Crystal  Space group  Case  Functional  Remark  Highest Γ-point phonon frequency [1/cm]  measured
WTe₂  -  two-dimensional structure, +1% equibiaxial in-plane strain  DFT-PBEsol  without LO-TO splitting  246  -
Sn₂BiTaO₆  I4/m, tetragonal  -  DFT (LDA)  without LO-TO splitting  788  -
Ga2PSb  P-4m2  +1.5% biaxial strain in the (001) plane  PET-MAD-S 1.6 (machine-learned potential)  without LO-TO splitting  317  -
ordered NaTa₀.₅Nb₀.₅O₃  Cm, monoclinic  -  MACE-MPA-0 (machine-learned potential)  without LO-TO splitting  883  -
ordered Cd₀.₅Zn₀.₅O  R3m, rhombohedral  +3% strain along the [0001] axis, no transverse cell relaxation  PET-OMat-S (machine-learned potential)  without LO-TO splitting  489  -
dolomite-type BaB₂TiO₆  -  under uniaxial strain of +2% in the [0001] direction  DFT-PBEsol  without LO-TO splitting  1215  -
ordered PdNiGe₀.₅Si₁.₅  Pm, monoclinic  -  PET-OMat-S (machine-learned potential)  without LO-TO splitting  362  -
HfNBr  -  sheet, +1% biaxial strain in its plane  DFT-PBEsol  without LO-TO splitting  658  -
NbReS4  -  sheet, +4.8% biaxial strain in its plane  DFT-PBEsol  without LO-TO splitting  423  -
TiGe  P63/mmc  -  PET-OMat-S (machine-learned potential)  without LO-TO splitting  314  -
NaSn₃  Pm3̄m, cubic  under uniaxial strain of +1.2% in the [001] direction  DFT-PBEsol  without LO-TO splitting  172  -
TaMnP  P4/nmm, tetragonal  -  PET-OMat-S (machine-learned potential)  without LO-TO splitting  393  -
3R-MoS₂  R3m, rhombohedral  pressure: 1 GPa  DFT (LDA)  without LO-TO splitting  473  MoS2 (P63/mmc) at ambient pressure: highest zone-centre phonon = 470 cm⁻¹ (300 K, infrared reflectivity)
rock-salt NaF  -  -  DFT-PBE  without LO-TO splitting  229  highest zone-centre phonon = 250.5 cm⁻¹
ordered W₀.₅Mo₀.₅S₂  -  two-dimensional structure, -0.5% equibiaxial in-plane strain  GFN1-xTB (tight binding)  without LO-TO splitting  436  -
K3Sb  P63/mmc  -  revPBE  without LO-TO splitting  131  -